Simulation summary

Q: What does r²SCAN give for hexagonal Mg₂Bi [P-6m2, #187]?
A: The density of states N(E) averaged over approximately EF ± 0.2 eV is 0.477 states/eV per atom, the average Fermi velocity is 9.172 10⁵ m/s and the energy relative to the P6/mmm phase is -79.95 meV atom⁻¹.

Q: What does CHGNet 0.3.0 (machine-learned potential) give for tetragonal TaWCo₆ [P4/mmm, #123] (+1.6% biaxial strain in the (001) plane, other dimensions held)?
A: The strain energy is 9.816 meV atom⁻¹ and the average in-plane stress (tensile positive) is 7.551 GPa.

Task: estimate the PBE+D3(BJ) result for hexagonal WSSe [P-6m2, #187] (-1% biaxial strain in the (0001) plane).
Answer: lattice strain perpendicular to the (0001) planes 0.360 %

Q: What does PBE+U give for tetragonal Sr₂TiSnO₆ [P4/mmm, #123] (at 4 GPa)?
A: The calculated electronic band gap is 2.45 eV.

Task: estimate the GW (G0W0 from PBE) result for A-type yttria (+2% biaxial strain in the (10-10) plane).
Answer: calculated electronic band gap 5.83 eV
As measured, unstrained Y2O3 (Ia-3) has a band gap of 5.6 eV (approximate value).

Q: What does PBEsol give for trigonal Zn₃S₂Se [P3m1, #156]?
A: The mean atomic volume is 20.2 Å³/atom.

Q: What does PET-MAD-S 1.6 (machine-learned potential) give for clausthalite (lead selenide) (-1% biaxial strain in the (001) plane)?
A: The mean atomic volume is 29.1 Å³/atom.
When unstrained PbSe (Fm-3m) is measured, the volume is 28.67 Å³/atom (298 K, diffraction).

Task: estimate the r²SCAN result for trigonal Al₃NPAs [P3m1, #156] (-1% biaxial strain in the (0001) plane).
Answer: softest optical mode frequency at q = 0 (negative if unstable) 84.95 cm^-1

Task: estimate the PBEsol result for Ge3Si3C2 [P3m1].
Answer: mean atomic volume 15.1 Å³/atom

Task: estimate the SevenNet-0 (machine-learned potential) result for Sn2GeSiO8 [Cmm2] (-1.2% biaxial strain in the (010) plane).
Answer: mean atomic volume 10.4 Å³/atom

Task: estimate the PET-OMat-S+D3(BJ) (machine-learned potential) result for β-tridymite silica [P6₃/mmc, #194] (-1.2% biaxial strain in the (0001) plane).
Answer: mean atomic volume 16.9 Å³/atom
Experimentally, unstrained SiO2 (P63/mmc) has a volume of 15.23 Å³/atom (diffraction).

Q: What does PBE+U give for orthorhombic Na₂CuCrF₆ [Pnnm, #58]?
A: The length of lattice vector a is 5.396 Å, the b is 5.403 Å and the cell parameter along the c axis is 9.581 Å.

Q: What does MACE-MPA-0 (machine-learned potential) give for tetragonal InGa₂ScN₄ [P-42m, #111] (+1% uniaxial strain along [100])?
A: The mean atomic volume is 13.5 Å³/atom.

Q: What does HSEsol give for trigonal InGa₃Al₂P₆ [P3m1, #156]?
A: The calculated lowest direct bandgap is 1.786 eV.

Q: What does PBEsol give for cubic Ca₃In [Fm-3m, #225]?
A: The density of states N(E) averaged over approximately EF ± 0.2 eV is 0.701 states/eV per atom and the average Fermi velocity is 3.990 10⁵ m/s.

Task: estimate the WC result for HfW3C2 [P63/mmc] (+2% biaxial strain in the (0001) plane).
Answer: density of states N(E) averaged over approximately EF ± 0.4 eV 0.773 states/eV per atom, strain energy 12.81 meV atom⁻¹ and average in-plane stress (tensile positive) 7.270 GPa

Task: estimate the PBE+D3(BJ) result for monoclinic ZrSn₃S₈ [C2/m, #12] (+0.5% uniaxial strain along [010]).
Answer: strain energy 0.201 meV atom⁻¹ and uniaxial normal stress (compression negative) 0.603 GPa

Task: estimate the PBE result for TiTaSi2 [R-3m] (+2% biaxial strain in the (0001) plane, other dimensions held).
Answer: density of states N(E) averaged over approximately EF ± 0.2 eV 0.645 states/eV per atom, average Fermi velocity 3.874 10⁵ m/s, strain energy 11.08 meV atom⁻¹ and average in-plane stress (tensile positive) 5.198 GPa

Q: What does HSE06 give for orthorhombic TaVO₅ [Cmcm, #63] (on the lattice of TaNbO5)?
A: The calculated lowest direct bandgap is 1.195 eV.

Q: What does PBEsol give for monoclinic HfTaTiVSi₈ [Cm, #8] (+1% uniaxial strain along [010])?
A: The maximum distance from Si to its first-shell neighbors is 2.860 Å and the avg. transverse strain εT is -0.323 %.

Q: What does PBE give for α-titanium (remark: without LO-TO splitting)?
A: The highest optical phonon frequency at Γ is 184 cm^-1.

Task: estimate the MACE-MPA-0 (machine-learned potential) result for rhombohedral HfTi₆C₇ [R-3m, #166] (at 4 GPa).
Answer: mean atomic volume 10.4 Å³/atom

Q: What does PBEsol give for orthorhombic ZrTiSi₂ [Pmc2₁, #26]?
A: The density of states N(E) averaged over approximately EF ± 0.4 eV is 0.374 states/eV per atom.

Q: What does r²SCAN give for tetragonal CsLaSb₂O₇ [P4/mmm, #123]?
A: The mean atomic volume is 15.8 Å³/atom.

Q: What does r²SCAN give for monoclinic RuFeTe₂Se₂ [P2/m, #10] (+0.5% biaxial strain in the (100) plane) (remark: doubtful)?
A: The mean atomic volume is 20.0 Å³/atom.

Q: What does PBEsol give for BaCaYAsO6 [F-43m] (remark: doubtful: it includes the strain energy of another functional's geometry)?
A: The formation energy is -2.61 eV/atom.

Q: What does PET-MAD-S 1.6 (machine-learned potential) give for rhombohedral Ag₄PbP₁₀ [R3m, #160]?
A: The softest optical mode frequency at q = 0 (negative if unstable) is 40.43 cm^-1.

Task: estimate the PBE result for trigonal PdNiSi [P3m1, #156].
Answer: ρ 7.954 g/cc, mean nearest-neighbour distance 2.342 Å, length of lattice vector a 3.912 Å, cell parameter along the c axis 6.085 Å and mean Pd-site bond distance (CN = 10) 2.660 Å

Task: estimate the PBE result for trigonal SnGe₂Se₂Te [P3m1, #156].
Answer: length of lattice vector a 4.147 Å, cell parameter along the c axis 10.71 Å, ρ 5.722 g/cc, mean nearest-neighbour distance 2.802 Å, shortest Te–neighbor distance in the first coordination shell 2.842 Å and maximum distance from Te to its first-shell neighbors 2.842 Å

Task: estimate the rev-vdW-DF2 result for trigonal HfMoSe₃Te [P3m1, #156] (+2% biaxial strain in the (0001) plane).
Answer: lattice strain perpendicular to the (0001) planes -1.017 %

Q: What does PET-OMat-S (machine-learned potential) give for orthorhombic InAlPSb [Pmm2, #25] (remark: without LO-TO splitting)?
A: The highest optical phonon frequency at Γ is 352 cm^-1.

Q: What does rVV10 give for monoclinic SnCd₃Se₂Te₂ [Pm, #6] (on the lattice of SnGe3Se2Te2)?
A: The calculated electronic band gap is 0.00 eV.